Simulation summary

According to DSH, a neutral O monovacancy (next to 1 W) in trigonal barium scandium tungsten oxide Ba3Sc2WO9 (P-3m1, No. 164) (supercell size: 30 atoms) has a calculated widest gap near the Fermi level of 2.435 eV, a calculated gap between filled and empty levels of 1.593 eV, a net spin moment of the cell of 0.000 μB and a largest spin moment on one atom of 0.315 μB.
According to MS-PBEl, Pb4SnS5 (C2/m) has a calculated widest gap near the Fermi level of 0.345 eV and a calculated gap between filled and empty levels of 0.345 eV. When Pb0.8Sn0.2S (alloy, Pnma) is measured, the band gap is 1.22 eV (295 K, diffuse reflectance).
According to DD-RSH-CAM, trigonal ZrSn3S6Se2 (P3m1, No. 156) has a calculated widest gap near the Fermi level of 1.510 eV and a calculated gap between filled and empty levels of 1.510 eV.
At the HSE06 hybrid DFT level, a Sn atom occupying a Ga lattice site in rhombohedral GaAl3BAs5 (R3m, No. 160) (1 out of 4) shows a calculated widest gap near the Fermi level of 0.851 eV and a calculated gap between filled and empty levels of 0.000 eV.
According to r²SCAN+rVV10, a Hg atom occupying a Cd lattice site (site 1 of 2) in orthorhombic ordered Mg0.25Cd0.75Te (Pmm2, No. 25) (1 out of 12) has a calculated widest gap near the Fermi level of 1.391 eV and a calculated gap between filled and empty levels of 1.391 eV.
According to TPSS, Pb substituting for Al (site 2 of 5) in Al5B2P2As5 (R3m) (1 in 15) has a calculated widest gap near the Fermi level of 0.400 eV and a calculated gap between filled and empty levels of 0.000 eV.
At the DFT (PBEsol) level, an Al atom occupying a Zn lattice site (site 2 of 3) in orthorhombic ordered Mg0.5Zn0.5O (Pmm2, No. 25) (1 out of 8) shows a calculated widest gap near the Fermi level of 1.657 eV and a calculated gap between filled and empty levels of 0.000 eV. Measurements on Mg0.5Zn0.5O (alloy, P63mc) find a band gap of 4.5 eV (film).
At the HISS level, a neutral O monovacancy in tetragonal LaCu2BiO2Te2 (P4mm, No. 99) (supercell size: 32 atoms) shows a calculated widest gap near the Fermi level of 1.200 eV and a calculated gap between filled and empty levels of 1.200 eV.
At the HISS level, Rb2Ti6O13 (C2/m) shows a calculated widest gap near the Fermi level of 5.173 eV and a calculated gap between filled and empty levels of 5.173 eV.
At the HSE06 hybrid DFT level, triclinic thallium carbodiimide (P-1, No. 2) shows a calculated widest gap near the Fermi level of 2.353 eV and a calculated gap between filled and empty levels of 2.353 eV.
At the DD-RSH-CAM level, Bi substituting for Se in MgCdSe2 (P-4m2) (1 in 16) (remark: doubtful) shows a calculated widest gap near the Fermi level of 1.398 eV.
According to SOGGA, a neutral In-on-Al antisite (site 2 of 3) in In3GaAl3P7 (Cm) (42-atom cell) has a calculated widest gap near the Fermi level of 0.987 eV and a calculated gap between filled and empty levels of 0.987 eV.
According to SOGGA, a Pb atom occupying a Na lattice site (next to 4 As, 5 Na and 3 Tl) in monoclinic sodium thallium arsenide Na2TlAs (P2_1/m, No. 11) (1 out of 24) has a calculated widest gap near the Fermi level of 0.221 eV and a calculated gap between filled and empty levels of 0.000 eV.
At the HSE06 hybrid DFT level, monoclinic Ba6SSe5 (C2/m, No. 12) shows a calculated widest gap near the Fermi level of 2.887 eV and a calculated gap between filled and empty levels of 2.887 eV.
According to vdW-DF-cx, a S atom occupying an O lattice site (6-fold site) in antiferrodistortive strontium titanate (1 out of 24) has a calculated widest gap near the Fermi level of 1.575 eV and a calculated gap between filled and empty levels of 1.575 eV. In the lab, SrTiO3 (perovskite, I4/mcm) shows a band gap of 3.25 eV (single crystal, 8 K, time-gated photoluminescence).
According to TPSSh, a Lu atom occupying a Zr lattice site in tetragonal zirconia (1 out of 8) (remark: doubtful: the moment doesn't fit the electron count, so bands are partly filled on this k-mesh) has a calculated widest gap near the Fermi level of 4.804 eV, a calculated gap between filled and empty levels of 0.000 eV, a net spin moment of the cell of 0.750 μB and a largest spin moment on one atom of 0.049 μB. In the lab, undoped ZrO2 (tetragonal, P42/nmc) shows a band gap of 5.8 eV.
According to r²SCANh, tetragonal copper gallium bromide CuGaBr4 (I-4, No. 82) has a calculated widest gap near the Fermi level of 3.113 eV and a calculated gap between filled and empty levels of 3.113 eV.
According to N12, a Te atom occupying a Sb lattice site in trigonal In2Al2As3Sb (P3m1, No. 156) (1 out of 4) has a calculated widest gap near the Fermi level of 0.271 eV and a calculated gap between filled and empty levels of 0.000 eV.
At the evGW@r²SCAN level, the neutral Hg self-interstitial in orthorhombic magnesium mercury zinc telluride Mg2HgZn2Te5 (Imm2, No. 44) (supercell size: 30 atoms) shows a calculated widest gap near the Fermi level of 1.853 eV and a calculated gap between filled and empty levels of 1.853 eV.
At the DFT (PBEsol) level, a P atom occupying a C lattice site in a sheet of CoC4N2H4Cl2 (1 out of 8) (remark: doubtful) shows a calculated widest gap near the Fermi level of 0.267 eV.
According to HSE06 hybrid DFT, a sheet of HfPtSe2Te2 has a calculated widest gap near the Fermi level of 0.759 eV and a calculated gap between filled and empty levels of 0.759 eV.
At the HSE06 hybrid DFT level, a F atom occupying an O lattice site (site 2 of 3) in triclinic lithium tantalate (P-1, No. 2) (1 out of 18) shows a calculated widest gap near the Fermi level of 4.216 eV, a calculated gap between filled and empty levels of 1.452 eV, a net spin moment of the cell of 1 μB and a largest spin moment on one atom of 0.212 μB. Experiment gives undoped LiTaO3 (R3c) a band gap of 4.6 eV.
At the HSE06 hybrid DFT level, triclinic Ge3PO4F3 (P1, No. 1) shows a calculated widest gap near the Fermi level of 5.398 eV and a calculated gap between filled and empty levels of 5.398 eV.
At the sX-LDA level, CdI2-type hafnium diselenide shows a calculated widest gap near the Fermi level of 0.766 eV and a calculated gap between filled and empty levels of 0.766 eV. Experiment gives HfSe2 (P-3m1) a band gap of 1.1 eV.
At the HSE06 hybrid DFT level, a Mg atom occupying an In lattice site in monoclinic barium indate (C2/m, No. 12) (1 out of 8) shows a calculated widest gap near the Fermi level of 1.693 eV, a calculated gap between filled and empty levels of 1.693 eV, a net spin moment of the cell of 1 μB and a largest spin moment on one atom of 0.800 μB. Experiment gives Ba2In2O5 (Ima2) an optical gap of 2.94 eV (at an unstated temperature, by diffuse reflectance spectroscopy, on a polycrystal).
According to HSE06 hybrid DFT, rhombohedral indium gallium aluminum arsenide In4GaAl2As7 (R3m, No. 160) has a calculated widest gap near the Fermi level of 0.702 eV and a calculated gap between filled and empty levels of 0.702 eV.
At the HSE06 hybrid DFT level, trigonal In5GaP5As (P3m1, No. 156) shows a calculated widest gap near the Fermi level of 0.921 eV and a calculated gap between filled and empty levels of 0.921 eV.
According to HSE06 hybrid DFT, a Zn atom occupying a Si lattice site (site 1 of 2) in keatite (silica) (P4_32_12, No. 96) (1 out of 12) has a calculated widest gap near the Fermi level of 4.112 eV, a calculated gap between filled and empty levels of 2.267 eV, a net spin moment of the cell of 2 μB and a largest spin moment on one atom of 0.416 μB. Experiment gives undoped SiO2 (phase not stated) a band gap of 9.0 eV (indirect).
At the DD-r²SCANH level, neutral antisite As on the Al sublattice (site 2 of 5) in monoclinic In2Al5As6Sb (Cm, No. 8) (supercell size: 42 atoms) shows a calculated widest gap near the Fermi level of 1.278 eV and a calculated gap between filled and empty levels of 1.278 eV.
At the r2SCAN meta-GGA level, a Ru atom occupying a Cd lattice site in orthorhombic cadmium stannate (1 out of 8) shows a calculated widest gap near the Fermi level of 1.224 eV and a calculated gap between filled and empty levels of 0.000 eV.
At the M06-SX level, a neutral U vacancy in UCaO4 (R-3m) (24-atom cell) (remark: doubtful) shows a calculated widest gap near the Fermi level of 1.028 eV.
At the r2SCAN meta-GGA level, a neutral F monovacancy in trigonal lithium radium iron fluoride LiRaFeF6 (P312, No. 149) (supercell size: 27 atoms) shows a calculated widest gap near the Fermi level of 2.099 eV and a calculated gap between filled and empty levels of 0.000 eV.